First-principles data

According to MACE-MPA-0 (machine-learned potential), Pb3S4Se2Sn3 in #156 has a volume per atom of 27.1 Å3/atom. According to MACE-MPA-0 (machine-learned potential), Al3Cr in #139 (remark: not the ground state) has a volume per atom of 14.5 Å3/atom. At the r²SCAN level, CuF6La in #166 shows a volume per atom of 11.9 Å3/atom. According to AM05, SrCd3Ga2 in P6/mmm has a volume per atom of 22.9 Å3/atom. At the MACE-MPA-0 (machine-learned potential) level, BiSbSc2 in #194 shows a volume per atom of 26.5 Å3/atom. According to GAM, Cd2S2SeTeZn2 in #42 has a volume per atom of 27.3 Å3/atom. According to r2SCAN+D3(BJ), Bi2Sb4SeTe8 in #156 has a volume per atom of 32.7 Å3/atom. According to PBEsol, FeCo2Rh in C2/m has a volume per atom of 11.6 Å3/atom. According to HSE06, CoGeRe in #189 (remark: doubtful) has a volume per atom of 13.1 Å3/atom. According to SCAN+rVV10, Co2Si3W in #115 has a volume per atom of 13.2 Å3/atom. According to PBEsol, AgNiY in #51 has a volume per atom of 19.2 Å3/atom. According to PBEsol, RhSc2V3 in #166 has a volume per atom of 15.9 Å3/atom. According to PET-OMAD-S (machine-learned potential), CuMgRuTa in #216 has a volume per atom of 14.7 Å3/atom. According to r²SCAN, Cu6In2SnSb in P-6m2 has a volume per atom of 17.1 Å3/atom. At the HSE06 level, HfIn5Ir in #123 shows a volume per atom of 21.7 Å3/atom. According to r²SCAN, Ta2B (ditantalum boride) in #140 (+3% (001) biaxial strain) has a volume per atom of 14.2 Å3/atom. In experiments on unstrained Ta2B (I4/mcm), the volume is 13.56 Å³/atom (diffraction). At the rev-vdW-DF2 level, SnTeS4 in P2/m shows a volume per atom of 23.8 Å3/atom. At the r²SCAN level, Co2ILiO6 in #146 (+0.75% (10-10) biaxial strain) shows a volume per atom of 9.9 Å3/atom. According to PBEsol, Ni4ScZn in #216 has a volume per atom of 12.3 Å3/atom. At the r²SCAN level, Ga4Pd2Sc in #166 shows a volume per atom of 16.7 Å3/atom. At the PBEsol level, L21 AlCu2Ti (+2.4% (111) biaxial strain) shows a volume per atom of 13.8 Å3/atom. Experiment gives unstrained AlCu2Ti (Fm-3m) a volume of 13.66 Å³/atom (diffraction). At the r2SCAN+D3(BJ) level, C2H6O2S in #63 (remark: doubtful: two programs disagree under rVV10) shows a volume per atom of 9.0 Å3/atom. In experiments on it, the volume is 9.22 Å³/atom (4 K, diffraction). According to SOGGA, Mo3Ta4W2 in #164 has a volume per atom of 16.2 Å3/atom. According to r²SCAN, Cd3ZnSeTe3 in P3m1 has a volume per atom of 32.0 Å3/atom.